NbTiS4 (P-3m1) was studied in DFT (LDA), where its volume equals 17.5 Å³/atom.
Nb$_{2}$Se$_{5}$ (I4/mmm) was studied in DFT-r2SCAN, where its volume equals 39.7 Å³/atom.
Within EAM (force field), AgCo (R$\bar{3}$m) (+0.75% uniaxial strain along [0001]) is found to have a volume of 14.3 Å³/atom.
Sr$_{2}$AsF (P4/mmm) (-2% biaxial strain in the (001) plane) was studied in DFT-PBEsol, where its volume equals 24.6 Å³/atom.
Within DFT (LDA), MoSnS$_{3}$Se (P3m1) is found to have a volume of 19.6 Å³/atom.
Within optB88-vdW, GeSiO$_{4}$ (C222$_{1}$) is found to have a volume of 13.3 Å³/atom.
Within DFT-PBEsol, Sn$_{2}$S$_{3}$Te (C2) (at 1.5 GPa) is found to have a volume of 27.3 Å³/atom.
Within DFT (LDA), VTiP$_{2}$ (Imm2) (+1.6% biaxial strain in the (010) plane) is found to have a volume of 14.0 Å³/atom.
BiSbSeTe$_{2}$ (Cm) was studied in PBE+D3(BJ), where its volume equals 30.8 Å³/atom.
Sr2Hg4TlIn (R-3m) was studied in DFT-PBE, where its volume equals 28.7 Å³/atom.
SnGeO$_{4}$ (Pnc2) (-3% biaxial strain in the (001) plane) was studied in PET-MAD-S 1.6+D3(BJ) (machine-learned potential), where its volume equals 10.1 Å³/atom.
Experiment gives Ru (P63/mmc) a volume of 13.57 Å³/atom (diffraction). Within DFT-PBEsol, hcp Ru is found to have a volume of 13.3 Å³/atom.
Within AM05, PbSc$_{2}$ (P6$_{3}$/mmc) is found to have a volume of 23.0 Å³/atom.
Experimentally, GaAs (F-43m) has a volume of 22.59 Å³/atom (diffraction). Within RPBE, WZ GaAs is found to have a volume of 25.2 Å³/atom.
Within PET-MAD-S 1.6+D3(BJ) (machine-learned potential), Ag2In2SeTe3 (C2) (-1.2% biaxial strain in the (001) plane) is found to have a volume of 31.6 Å³/atom.
Experiment gives unstrained NbO2 (I41/a) a volume of 11.71 Å³/atom (diffraction). NbO$_{2}$ (C2/m) (-1.2% biaxial strain in the (100) plane) was studied in DFT-r2SCAN, where its volume equals 13.4 Å³/atom.
Within SevenNet-0 (machine-learned potential), KPdF3 (Pm-3m) is found to have a volume of 16.0 Å³/atom.
Within rigid-ion Morse (force field), SnSiO$_{4}$ (I4$_{1}$md) is found to have a volume of 10.2 Å³/atom.
InAl2As3 (P3m1) (-3% biaxial strain in the (0001) plane) was studied in revPBE+D3(BJ), where its volume equals 23.5 Å³/atom.
Within PET-OMAD-S (machine-learned potential), ZrHf$_{3}$O$_{8}$ (I$\bar{4}$2m) (-1.2% biaxial strain in the (100) plane) is found to have a volume of 10.7 Å³/atom.
Within PET-MAD-S 1.6 (machine-learned potential), Ga$_{2}$In$_{3}$P$_{5}$ (I$\bar{4}$m2) (+2.4% uniaxial strain along [100]) is found to have a volume of 23.7 Å³/atom.
half-Heusler PtScSb was studied in DFT-PBEsol, where its volume equals 21.0 Å³/atom.
Within PET-OMAD-S (machine-learned potential), AlGaTi$_{2}$ (Pmmm) is found to have a volume of 15.4 Å³/atom.
Experiment gives KCl (Fm-3m) at ambient pressure a volume of 31.15 Å³/atom (diffraction). rock salt KCl (at 3 GPa) was studied in DFT-r2SCAN, where its volume equals 27.7 Å³/atom.
Ga5P4As (I-4m2) was studied in PET-MAD-S 1.6 (machine-learned potential), where its volume equals 20.7 Å³/atom.
Experimentally, unstrained Cu3Au (Pm-3m) has a volume of 13.08 Å³/atom (diffraction). L12 Cu$_{3}$Au (Pm$\bar{3}$m) (+1.6% biaxial strain in the (001) plane) was studied in PET-OMat-S (machine-learned potential), where its volume equals 13.5 Å³/atom.
CoAlRuTa (Pmmm) was studied in DFT (LDA), where its volume equals 13.4 Å³/atom.
L12 Ni$_{3}$Pt (at 4 GPa) was studied in TPSS, where its volume equals 11.7 Å³/atom.
HgCu$_{2}$Gd$_{5}$ (I4/mcm) was studied in PBE+U, where its volume equals 26.3 Å³/atom.
In experiments on unstrained Ta3N5 (Cmcm), the volume is 12.73 Å³/atom (diffraction). Within DFT-PBE, orthorhombic Ta$_{3}$N$_{5}$ (-0.8% biaxial strain in the (001) plane) is found to have a volume of 12.9 Å³/atom.
In$_{7}$PAs$_{6}$ (R3) (+1.5% biaxial strain in the (11-20) plane) was studied in PET-OMat-S (machine-learned potential), where its volume equals 29.8 Å³/atom.
Hg$_{3}$SSe$_{2}$ (Imm2) was studied in Stillinger-Weber (force field), where its volume equals 27.1 Å³/atom.